Calculated properties

Hg2Ru2O7 (Fd-3m, cubic) by HSE06 hybrid DFT => theoretical energy gap 1.1 eV
B20 PdAl(2 0 1) by r2SCAN meta-GGA => work function φ 4.8 eV
Sm6Ge2RuS14 (P3, trigonal) by r2SCAN meta-GGA => V/N 22 Å3/atom
PbSn9O20(3 0 1) (P2/m, monoclinic), against: water by HSE06, as a correction to r²SCAN+rVV10 => ionization potential from the HSE06 hybrid functional 9.05 eV, depth of the HSE06 conduction band minimum below the vacuum level 6.58 eV
Sc3Ga5O12 (Ia-3d, cubic) by HSE06 hybrid DFT => magnetic moment 0.0 μB/atom
CuReO4(1 0 -3) (P21/c, monoclinic) by r²SCAN+U+rVV10 => surface energy σ 0.5 J/m2
CaPd3Ti4O12 (Im-3) by HSE06 hybrid DFT => V/N 10 Å3/atom; vs experiment: volume = 10.54 Å³/atom (300 K, diffraction)
K2LiYH6 (Fm-3m, cubic) by r2SCAN meta-GGA => modulus of elasticity in shear 14 GPa, Young's modulus 35 GPa
NaMo2O5 (P-1, triclinic) by r2SCAN meta-GGA => mass per unit volume 5.15 g/cm3, energy above the convex hull of competing phases 144 meV/atom, E_coh 5.34 eV/atom, D(EF) 0.20 per eV per atom
ordered BeTe0.5Se0.5 (P41212, tetragonal) by r²SCAN+rVV10 => bulk modulus B 63 GPa
Ga2AlGe3As3O18 (P321, trigonal) by r²SCAN+rVV10 => mass per unit volume 6.15 g/cm3, energy above the convex hull of competing phases 116 meV/atom, E_coh 4.83 eV/atom
wolframite-type ScTaO4, gap: G0W0 by the Bethe-Salpeter equation (on r²SCAN's bands) => Bethe-Salpeter binding energy Eb of the first singlet exciton 0.868 eV, splitting between the lowest singlet and the lowest bright exciton 103 meV, offset above S1 of the lowest singlet exciton that is not optically dark 103 meV, E(S1) − E(T1) 107.1 meV
SrLa2GaHf5Se3S10 (C2/m, monoclinic) by r2SCAN meta-GGA => theoretical energy gap 0.0 eV
Cs4Ba4Ni11Cu5SiAs15 (P1) by r2SCAN meta-GGA => bulk modulus B 49 GPa
Ti5TaAlSnO(2 1 2) (Pmn21, orthorhombic) by DFT (PBEsol) => surface energy σ 1.9 J/m2
TlLaCu6Al8O24 (Pm-3) by r2SCAN meta-GGA => bulk modulus B 228 GPa
HgGe20Sb3I3 (Pm-3n), face: (1 0 0) by r²SCAN+rVV10 (remark: with most of the surface rearranged) => Wulff-averaged surface energy 0.82 J/m2, flatness of the Wulff construction 1, elongation of the equilibrium crystal habit 1, degree of sphericity of the equilibrium crystal habit 0.96, formation energy at a particle size of 5 nm 0.098 eV/atom, relative area of the {100} form in the equilibrium morphology 6 %
LaGaAs2 (Pnma, orthorhombic) by HSE06 hybrid DFT => formation energy -1.0 eV/atom
Sr3ZnTe4 (P-421c, tetragonal) by HSE06 hybrid DFT => theoretical smallest direct gap 2.35 eV, theoretical band-gap energy (incl. SOC) 2.09 eV, mass per unit volume 5.24 g/cm3, energy above the convex hull of competing phases 148 meV/atom
ZnAlSbTe (Pmn21, orthorhombic), interstitial H (H_i) by r²SCAN+rVV10 => binding energy of a single interstitial H atom -1.57 eV, ΔV_rel(H_i) -2.7 Å3, change in total magnetic moment of the cell on adding one H atom 0.00 Bohr magnetons
MnMoTeO6 (P21212, orthorhombic) by r²SCAN+U+rVV10 => theoretical smallest direct gap 2.47 eV
V5B2HSe (I4/mcm), face: (0 0 1) by r2SCAN meta-GGA => relative area of the {001} form in the equilibrium morphology 31 %
Mn8Ir9Au5Al4(0 0 1) (P4/mmm, tetragonal) by r2SCAN meta-GGA (remark: on the second side of (001), next to Au) => r2SCAN final-state (FS) energy of H2O split into neighbouring adsorbates 0.93 eV
Sr5Ta4O15(0001) (P-3m1, trigonal) by r2SCAN meta-GGA => E_vac − E_VBM 5.3 eV